## zinc phosphorus triselenide (P-31m)
hybrid DFT (HSE06) results
theoretical smallest valence-to-conduction band separation at the same k-point: 2.36 eV

## Al(SO4)(OH) (C2/c)
DFT (r2SCAN) results
net magnetic moment μ: 0.00 Bohr magnetons per atom

## Cs3AuF4 (Pm-3m)
DFT (r2SCAN) results
net magnetic moment μ: 0.00 Bohr magnetons per atom

## K3(B12H12)I (R-3m)
DFT (r2SCAN) results
average volume per atom: 12.0 A^3/atom
experiment: volume 12.19 Å³/atom (diffraction)

## Hf2Br3Cl3 (Pmmn)
hybrid DFT (HSE06) results
theoretical smallest valence-to-conduction band separation at the same k-point: 0.90 eV

## Eu2CrTaO6 (P21/c)
DFT (PBE) results
density ρ: 8.52 g/cc
signed distance to the hull of all other phases (positive above): -27 meV atom⁻¹
energy of cohesion: 6.27 eV per atom
total DOS at the Fermi energy: 0.25 per eV per atom

## Cs3NaTe (Pm-3m)
DFT (PBE) results
average volume per atom: 82.4 A^3/atom

## MgFe2As2 (P21/m)
DFT (r2SCAN) results
average volume per atom: 18.8 A^3/atom

## K2Pt4Ge2F (R-3m)
DFT (r2SCAN) results
density ρ: 9.31 g/cc
signed distance to the hull of all other phases (positive above): 25 meV atom⁻¹
energy of cohesion: 4.65 eV per atom
total DOS at the Fermi energy: 0.28 per eV per atom

## CaCrO3 (Pnma)
r²SCAN+U results
site magnetic moment (max.): 1.63 μ_B
Js: 0.00 T
ferromagnetic stabilization energy relative to the lowest competing magnetic order: -16 meV per magnetic atom
experiment: ordered moment 1.2 μB (for Cr, at a low temperature, by neutron diffraction, on a powder)

## Rb2ScSbS4 (R-3m)
r²SCAN+rVV10 results
average volume per atom: 25.5 A^3/atom

## BaZn(SeO3)2 (R-3)
DFT (PBE) results
ΔEf: -1.45 eV per atom

## CsInH2 (Cmcm)
DFT (r2SCAN) results
density ρ: 3.90 g/cc
signed distance to the hull of all other phases (positive above): -46 meV atom⁻¹
energy of cohesion: 2.20 eV per atom

## pyrite-type nickel diselenide (Pa-3)
r²SCAN+rVV10 results
site magnetic moment (max.): 1.19 μ_B
Js: 0.00 T
absolute spin polarisation at the Fermi level: 0.0 %

## LiAlSiO4 (I-4)
r²SCAN+D4 results
theoretical Eg: 6.14 eV

## Na2Sc2As2O (I4/mmm)
hybrid DFT (HSE06) results
theoretical Eg: 0.09 eV

## YbBeGe (P4/nmm)
DFT (r2SCAN) results
average volume per atom: 17.7 A^3/atom

## elpasolite Cs2NaBiF6 (Fm-3m)
hybrid DFT (HSE06) results
theoretical Eg: 6.44 eV

## LuPdGa2 (Cmcm)
DFT (r2SCAN) results
average volume per atom: 17.6 A^3/atom

## Li3Sn (R-3m)
the RPA on formation and cohesion (on PBEsol's orbitals) results
remark: from white Sn
RPA-calculated E_form: -0.44 eV per atom

## trisilver phosphate (P63mc)
DFT (r2SCAN) results
average volume per atom: 13.9 A^3/atom
experiment: Ag3PO4 (P-43n): volume 13.68 Å³/atom (diffraction)

## Y2SnS4 (Fd-3m)
DFT (r2SCAN) results
net magnetic moment μ: 0.00 Bohr magnetons per atom

## K2MgHfSe4 (P2/c)
hybrid DFT (HSE06) results
theoretical smallest valence-to-conduction band separation at the same k-point: 2.50 eV

## KAlSbCl7 (R3)
DFT (PBE) results
average volume per atom: 37.3 A^3/atom

## LuIr2B2 (I4/mmm)
DFT (r2SCAN) results
ΔEf: -0.76 eV per atom

## NaMnRuBr6 (P312)
r²SCAN+U+rVV10 results
theoretical smallest valence-to-conduction band separation at the same k-point: 0.48 eV

## Cu7Mn3O10 (C2/m)
DFT (r2SCAN) results
net magnetic moment μ: 0.43 Bohr magnetons per atom

## Sr2NiSiO5 (P4/mmm)
DFT (r2SCAN) results
density ρ: 5.67 g/cc
signed distance to the hull of all other phases (positive above): 274 meV atom⁻¹
energy of cohesion: 5.56 eV per atom

## tetragonal caesium azide (I4/mcm)
DD-RSH-CAM with spin-orbit coupling results
theoretical Eg: 7.53 eV

## CsVN2 (Fd-3m)
the RPA on formation and cohesion (on PBEsol's orbitals) results
RPA-calculated E_form: -0.72 eV per atom
E_coh (RPA): 4.55 eV per atom

## YNiAs (P4/nmm)
DFT (PBE) results
average volume per atom: 18.0 A^3/atom

## hexagonal yttrium monoaluminate
optB86b-vdW results
ΔEf: -3.45 eV per atom
experiment: YAlO3 (perovskite, Pnma): formation enthalpy -1813.4 kJ/mol (298 K)